DFT results

Task: estimate the r2SCAN result for orthorhombic K2Hf2SnO7 (potassium hafnium tin oxide) [Pnma].
Answer: heat of formation -2.83 eV atom⁻¹

Q: What does r2SCAN give for Co6NbTe3 [P21/m]?
A: The heat of formation is 0.06 eV atom⁻¹.

Task: estimate the r2SCAN+rVV10 result for orthorhombic CsAgTe (cesium silver telluride) [Cmcm].
Answer: heat of formation -0.69 eV atom⁻¹

Q: What does r2SCAN give for monoclinic Pr6Dy9H4O15F11 [Cm]?
A: The heat of formation is -3.68 eV atom⁻¹.

Task: estimate the r2SCAN result for monoclinic Ra4Bi2RhIrO10 [C2].
Answer: heat of formation -1.84 eV atom⁻¹

Q: What does r2SCAN give for tetragonal Sr11P6O2 [P-4m2]?
A: The heat of formation is -1.59 eV atom⁻¹.

Q: What does r2SCAN+rVV10 give for monoclinic Na2CaCu2Si2Se6 [C2]?
A: The heat of formation is -0.92 eV atom⁻¹.

Q: What does r2SCAN+rVV10 give for orthorhombic InGaS3 (indium gallium sulfide) [Cmc21]?
A: The heat of formation is -0.80 eV atom⁻¹.

Q: What does r2SCAN give for Mo2OsB2 [P4/mbm]?
A: The heat of formation is -0.26 eV atom⁻¹.

Task: estimate the r2SCAN result for Ta3Ir2PtAl2Sb [P-4m2].
Answer: heat of formation -0.72 eV atom⁻¹

Q: What does r2SCAN give for tetragonal BaZrO3 (barium zirconium oxide) [I4/mcm]?
A: The heat of formation is -3.60 eV atom⁻¹.
When BaZrO3 (Pm-3m) is measured, the formation enthalpy is -1780 kJ/mol, or -3.689 eV/atom (298 K, Barin's thermochemical tables).

Task: estimate the r2SCAN result for Ca6Au5 [Immm].
Answer: heat of formation -0.75 eV atom⁻¹

Q: What does r2SCAN give for orthorhombic Li2SrBr4 (lithium strontium bromide) [Imma]?
A: The heat of formation is -1.99 eV atom⁻¹.

Task: estimate the r2SCAN+rVV10 result for monoclinic Mg15OsBr6Cl26 [C2/m].
Answer: heat of formation -2.00 eV atom⁻¹

Task: estimate the r2SCAN+U result for orthorhombic CuMnTiO4 (copper manganese titanium oxide) [Imma].
Answer: heat of formation -2.19 eV atom⁻¹

Task: estimate the r2SCAN result for orthorhombic VMnB8 (vanadium manganese boride) [P21212].
Answer: heat of formation -0.30 eV atom⁻¹